LiCaTeI (space group #123) by DFT-HSE06 -> theoretical VBM–CBM gap 2.99 eV
RbCuO2 (space group #63) by DFT-HSE06 -> theoretical VBM–CBM gap 3.04 eV
LiZnAs (space group #62) by DFT-r2SCAN -> theoretical VBM–CBM gap 0.93 eV; vs experimental value: LiZnAs (F-43m): band gap = 1.5 eV (direct)
AlGe2HTe (space group #156) by DFT-HSE06 -> theoretical VBM–CBM gap 1.77 eV
In4Te4SeS (space group P1) by DFT-HSE06 -> theoretical VBM–CBM gap 1.74 eV
NbNS (space group #11) by DD-r²SCANH with spin-orbit coupling -> theoretical VBM–CBM gap 1.05 eV
Na2ZnSe2 (space group #72) by DFT-HSE06 -> theoretical VBM–CBM gap 2.94 eV; vs experimental value: band gap = 2.9 eV (powder, diffuse reflectance)
SrTa2O6 (space group #123) by DFT-HSE06 -> theoretical VBM–CBM gap 3.65 eV; vs experimental value: SrTa2O6 (Pnma): band gap = 4.4 eV (powder, diffuse-reflection absorption spectroscopy)
Mg3Ir2H4 (space group #65) by DFT-PBEsol -> theoretical VBM–CBM gap 0.00 eV
LiMo2Al5 (space group #123) by DFT-r2SCAN -> theoretical VBM–CBM gap 0.00 eV
ScTiNbO6 (space group #77) by DFT-HSE06 -> theoretical VBM–CBM gap 3.87 eV
AlCH (space group #129) by DFT-HSE06 -> theoretical VBM–CBM gap 1.77 eV
12R-PbI2 by r²SCAN+rVV10 -> theoretical VBM–CBM gap 2.59 eV; vs experimental value: PbI2 (P-3m1): band gap = 2.4 eV (approximate)
Pb2BiVO6 (space group #36) by DFT-HSE06 -> theoretical VBM–CBM gap 3.84 eV
hexagonal Y2O2S (space group P-3m1) by DFT-HSE06 -> theoretical VBM–CBM gap 4.16 eV; vs experimental value: band gap = 4.8 eV
TlSCN (space group Pbcm) by DFT-HSE06 -> theoretical VBM–CBM gap 2.67 eV
Ta3O7F (space group #35) by HSE06+D3 -> theoretical VBM–CBM gap 3.92 eV
SrLaPt2Sb2 (space group P-3m1) by DFT-r2SCAN -> theoretical VBM–CBM gap 0.00 eV
BaPtP (space group #187) by DFT-r2SCAN -> theoretical VBM–CBM gap 0.00 eV; vs experimental value: BaPtP (P213): band gap = 0 eV (a metal, no gap)
CaZnSn (space group #216) by an optimally tuned hybrid with spin-orbit coupling -> theoretical VBM–CBM gap 0.74 eV
LaZnPO (space group #166) by GW (G0W0 from r²SCAN) -> theoretical VBM–CBM gap 2.09 eV; vs experimental value: LaZnPO (phase not stated): optical gap = 1.7 eV (direct allowed; weak absorption tail below 3 eV, assigned with bulk data and calculations, optical absorption)
LiPbInSe3 (space group #63) by DFT-HSE06 -> theoretical VBM–CBM gap 1.74 eV
BrCl (space group #63) by DFT-HSE06 -> theoretical VBM–CBM gap 2.98 eV
Ba2Sr2Ti3GeO12 (space group #166) by DD-RSH-CAM with spin-orbit coupling -> theoretical VBM–CBM gap 4.79 eV
CoVO4 (space group Cmmm) by DFT-HSE06 -> theoretical VBM–CBM gap 0.76 eV
Na2SrZnSb2 (space group #11) by DFT-HSE06 -> theoretical VBM–CBM gap 0.57 eV
LiAgTe (space group #216) by DFT-HSE06 -> theoretical VBM–CBM gap 1.64 eV
CaGa2Te4 (space group #97) by DFT-HSE06 -> theoretical VBM–CBM gap 0.85 eV
AgHF2 (space group P4/mmm) by DFT-HSE06 -> theoretical VBM–CBM gap 3.48 eV
Th2N2S (space group #164) by DFT-HSE06 -> theoretical VBM–CBM gap 2.40 eV
RbLiWO4 (space group #7) by DFT-HSE06 -> theoretical VBM–CBM gap 6.32 eV
PbInI5 (space group #82) by r²SCAN+rVV10 -> theoretical VBM–CBM gap 1.97 eV